DFT results

| compound | case | experimental value | functional | average volume per atom [Å^3/atom] |
|---|---|---|---|---|
| half-Heusler RuSbZr | - | - | LDA | 20 |
| tetragonal platinum(II) sulfide | +3% uniaxial strain along [001] | unstrained PtS (P42/mmc): volume = 18.36 Å³/atom (diffraction) | PET-OMAD-S (machine-learned potential) | 18 |